C16H15NOS (P1): theory against experiment

Volume. Experiment gives 9.47 Å³/atom (90 K, diffraction). Calculations give 9.07 Å³/atom with r2SCAN+rVV10.